Calculated properties

Calculations on BiSeCl [Pnma, no. 62] with PBE+D3(BJ) yield a length of lattice vector a of 7.074 Å, a lattice constant b of 4.006 Å, a c lattice constant of 11.61 Å, a crystal density of 6.531 g/cc, a ⟨dNN⟩ of 2.837 Å and a shortest Cl–neighbor distance in the first coordination shell of 2.945 Å.
Calculations on RbGeBrI2 [Cm, no. 8] with GGA-PBEsol yield a length of lattice vector a of 8.463 Å, a lattice constant b of 8.280 Å, a c lattice constant of 5.546 Å, a crystal density of 4.210 g/cc, a ⟨dNN⟩ of 2.879 Å and a conventional unit cell angle β of 93.37 deg.
With GGA-PBEsol, we obtain for PtIr3GeSi3 [Pm] (+0.8% uniaxial strain along [010]) a length of lattice vector a of 5.483 Å, a lattice constant b of 3.481 Å, a c lattice constant of 6.149 Å, a crystal density of 13.14 g/cc, a ⟨dNN⟩ of 2.417 Å and a shortest Si–neighbor distance in the first coordination shell of 2.392 Å.
Calculations on NbW2ReS8 [Pmm2] with r2SCAN+D3(BJ) yield a length of lattice vector a of 3.235 Å, a lattice constant b of 11.99 Å, a c lattice constant of 5.554 Å, a crystal density of 6.960 g/cc, a ⟨dNN⟩ of 2.401 Å and a shortest W–neighbor distance in the first coordination shell of 2.400 Å.
With GGA-PBEsol, we obtain for HfZrC2 [R-3m] a length of lattice vector a of 3.280 Å, a c lattice constant of 16.07 Å, a crystal density of 9.771 g/cc and a ⟨dNN⟩ of 2.315 Å.
Calculations on ordered Si0.5Ge0.5 [Ama2, no. 40] (-1.6% axial strain in the [100] direction) with r²SCAN yield a length of lattice vector a of 3.862 Å, a lattice constant b of 11.15 Å, a c lattice constant of 7.850 Å, a crystal density of 3.959 g/cc, a ⟨dNN⟩ of 2.374 Å and a shortest Si–neighbor distance in the first coordination shell of 2.364 Å.
Calculations on ordered NiGe0.25Si0.75 [Pm, no. 6] with GGA-PBEsol yield a length of lattice vector a of 5.181 Å, a lattice constant b of 3.359 Å, a c lattice constant of 5.584 Å, a crystal density of 6.693 g/cc, a ⟨dNN⟩ of 2.279 Å and a conventional unit cell angle β of 90.07 deg.
With GGA-PBEsol, we obtain for ordered Ga1.5Al0.5NP [P3m1, no. 156] a length of lattice vector a of 3.491 Å, a c lattice constant of 11.51 Å, a crystal density of 4.460 g/cc and a ⟨dNN⟩ of 2.063 Å.
Calculations on IrPtGe2 [Pmc2_1, no. 26] ((010) in-plane biaxial strain of -3.6%) with GGA-PBE yield a length of lattice vector a of 3.590 Å, a lattice constant b of 6.536 Å, a c lattice constant of 5.403 Å, a crystal density of 13.95 g/cc, a ⟨dNN⟩ of 2.473 Å and a shortest Ge–neighbor distance in the first coordination shell of 2.464 Å.
Calculations on Sn2GeSeTe2 [P3m1, no. 156] with r²SCAN yield a length of lattice vector a of 4.301 Å, a c lattice constant of 11.10 Å, a crystal density of 6.015 g/cc and a ⟨dNN⟩ of 2.909 Å.
Calculations on ordered Na0.25Li0.75H2N [C2, no. 5] (at a pressure of 3 GPa) with GGA-PBEsol yield a length of lattice vector a of 7.363 Å, a lattice constant b of 9.826 Å, a c lattice constant of 4.695 Å, a crystal density of 1.434 g/cc, a ⟨dNN⟩ of 1.300 Å and a shortest N–neighbor distance in the first coordination shell of 1.029 Å.
With GGA-PBEsol, we obtain for Fe2PtNi [Pmmm, no. 47] ((010) in-plane biaxial strain of -1.6%) a length of lattice vector a of 2.567 Å, a lattice constant b of 3.679 Å, a c lattice constant of 5.065 Å, a crystal density of 12.68 g/cc, a ⟨dNN⟩ of 2.459 Å and a shortest Pt–neighbor distance in the first coordination shell of 2.533 Å.
With GGA-PBE, we obtain for Si2N2O [Imm2, no. 44] a length of lattice vector a of 2.916 Å, a lattice constant b of 8.889 Å, a c lattice constant of 4.738 Å, a crystal density of 2.710 g/cc and a ⟨dNN⟩ of 1.677 Å. As measured, Si2N2O (orthorhombic, Cmc21) has a density of 2.81 g/cm³ (theoretical density).
Calculations on PtNi3Al4 [P4/mmm, no. 123] with r²SCAN yield a length of lattice vector a of 2.881 Å, a c lattice constant of 11.94 Å, a crystal density of 8.026 g/cc and a ⟨dNN⟩ of 2.506 Å.
With GGA-PBE, we obtain for FeCoMn2 [F-43m, no. 216] ((111) in-plane biaxial strain of -2%) a length of lattice vector a of 5.623 Å, a crystal density of 8.400 g/cc, a ⟨dNN⟩ of 2.414 Å, a shortest Mn–neighbor distance in the first coordination shell of 2.412 Å, a longest Mn bond length in the first coordination shell of 2.501 Å and a strain perpendicular to the (111) plane of 1.301 %.
With GGA-PBEsol, we obtain for CdZnAsCl [R3m, no. 160] (at a pressure of 1.5 GPa) a length of lattice vector a of 4.096 Å, a c lattice constant of 20.06 Å, a crystal density of 4.923 g/cc, a ⟨dNN⟩ of 2.479 Å, a shortest As–neighbor distance in the first coordination shell of 2.368 Å and a longest As bond length in the first coordination shell of 2.511 Å.
With r²SCAN, we obtain for IrCu [P-1, no. 2] a length of lattice vector a of 4.370 Å, a lattice constant b of 6.009 Å, a c lattice constant of 6.043 Å, a crystal density of 15.38 g/cc, a ⟨dNN⟩ of 2.435 Å and a shortest Ir nearest-neighbor distance of 2.460 Å.
With GGA-PBE, we obtain for Sb [Pm-3m] a length of lattice vector a of 3.112 Å, a crystal density of 6.711 g/cc, a ⟨dNN⟩ of 3.112 Å and a shortest Sb nearest-neighbor distance of 3.112 Å. Measurements on it find a = 3.16 Å (diffraction). Measurements on Sb (R-3m) find a density of 6.69 g/cm³ (300 K).
Calculations on CoAl2F9 [Cmcm, no. 63] with PBE+U yield a length of lattice vector a of 7.092 Å, a lattice constant b of 12.42 Å and a c lattice constant of 7.326 Å.
Calculations on InGa2Sb3 [I-4m2] with r²SCAN yield a length of lattice vector a of 4.442 Å, a c lattice constant of 18.80 Å, a crystal density of 5.546 g/cc, a ⟨dNN⟩ of 2.697 Å, a shortest Ga–neighbor distance in the first coordination shell of 2.674 Å and a longest Ga bond length in the first coordination shell of 2.679 Å.
With GGA-PBEsol, we obtain for LaYAl2O6 [I-42m, no. 121] a length of lattice vector a of 5.257 Å, a c lattice constant of 7.538 Å, a crystal density of 6.021 g/cc, a ⟨dNN⟩ of 1.993 Å, a shortest Al–neighbor distance in the first coordination shell of 1.885 Å and a longest Al bond length in the first coordination shell of 1.898 Å.
Calculations on W2MoO9 [Cmmm, no. 65] (+1.5% axial strain in the [001] direction) with GGA-PBEsol yield a length of lattice vector a of 7.400 Å, a lattice constant b of 12.78 Å, a c lattice constant of 3.860 Å, a crystal density of 5.527 g/cc, a ⟨dNN⟩ of 1.907 Å and a shortest O–neighbor distance in the first coordination shell of 1.895 Å.
With GGA-PBEsol, we obtain for Ba2PbOsO6 [Fm-3m, no. 225] (at a pressure of 3 GPa) a length of lattice vector a of 8.522 Å, a crystal density of 8.245 g/cc, a ⟨dNN⟩ of 2.173 Å and a ⟨dNN⟩ (Pb site, 6-fold coordination) of 2.356 Å.
With LDA, we obtain for PbBe2Ge2 [P4/nmm] a length of lattice vector a of 4.018 Å, a c lattice constant of 10.05 Å, a crystal density of 7.584 g/cc, a ⟨dNN⟩ of 2.509 Å, a shortest Pb–neighbor distance in the first coordination shell of 3.047 Å and a longest Pb bond length in the first coordination shell of 3.291 Å.
Calculations on GdYGe2 [Amm2, no. 38] ((100) in-plane biaxial strain of +1%) with GGA-PBEsol yield a length of lattice vector a of 3.896 Å, a lattice constant b of 4.316 Å, a c lattice constant of 10.77 Å, a crystal density of 7.177 g/cc, a ⟨dNN⟩ of 2.810 Å and a shortest Gd–neighbor distance in the first coordination shell of 2.969 Å.
With r²SCAN, we obtain for L12 AuCu3 a length of lattice vector a of 3.738 Å, a crystal density of 12.33 g/cc, a ⟨dNN⟩ of 2.643 Å, a shortest Au–neighbor distance in the first coordination shell of 2.643 Å and a longest Au bond length in the first coordination shell of 2.643 Å. Experiment gives it a = 3.745 Å.
Calculations on Na3Ag2F5 [Immm] (+1% uniaxial strain along [001]) with GGA-PBE yield a length of lattice vector a of 3.362 Å, a lattice constant b of 4.841 Å, a c lattice constant of 17.63 Å, a crystal density of 4.395 g/cc, a ⟨dNN⟩ of 2.376 Å and a shortest Na–neighbor distance in the first coordination shell of 2.310 Å.
With GGA-PBEsol, we obtain for ordered CuIn0.5Ga0.5Te2 [I-4, no. 82] (+3% axial strain in the [001] direction) a length of lattice vector a of 6.012 Å, a c lattice constant of 12.54 Å, a crystal density of 6.022 g/cc, a ⟨dNN⟩ of 2.599 Å, a shortest Te–neighbor distance in the first coordination shell of 2.553 Å and a longest Te bond length in the first coordination shell of 2.804 Å.
Calculations on Ba3MgNb2O9 [P-3m1, no. 164] (at a pressure of 5 GPa) with r²SCAN yield a length of lattice vector a of 5.720 Å, a c lattice constant of 7.020 Å, a crystal density of 6.396 g/cc, a ⟨dNN⟩ of 2.148 Å, a shortest O–neighbor distance in the first coordination shell of 1.917 Å and a longest O bond length in the first coordination shell of 2.081 Å. Experimentally, Ba3MgNb2O9 (perovskite, P-3m1) at ambient pressure has a = 5.776, c = 7.089 Å (ceramic) and a density of 6.211 g/cm³ (theoretical density from lattice constants).
With GGA-PBEsol, we obtain for ordered Ge0.375Si0.625 [Pmm2, no. 25] ((001) in-plane biaxial strain of +1%) a length of lattice vector a of 3.950 Å, a lattice constant b of 3.954 Å, a c lattice constant of 10.94 Å, a crystal density of 3.482 g/cc, a ⟨dNN⟩ of 2.393 Å and a shortest Si–neighbor distance in the first coordination shell of 2.377 Å.
With GGA-PBE, we obtain for Ba2SnTiO6 [Pmm2, no. 25] a length of lattice vector a of 4.110 Å, a lattice constant b of 8.165 Å, a c lattice constant of 4.195 Å, a crystal density of 6.336 g/cc, a ⟨dNN⟩ of 2.155 Å and a shortest Sn nearest-neighbor distance of 2.055 Å.
With rev-vdW-DF2, we obtain for MoNI [P-6m2, no. 187] (at a pressure of 1.5 GPa) a length of lattice vector a of 3.148 Å, a c lattice constant of 11.27 Å, a crystal density of 8.135 g/cc, a ⟨dNN⟩ of 2.447 Å and a ⟨dNN⟩ (N site, 3-fold coordination) of 2.129 Å.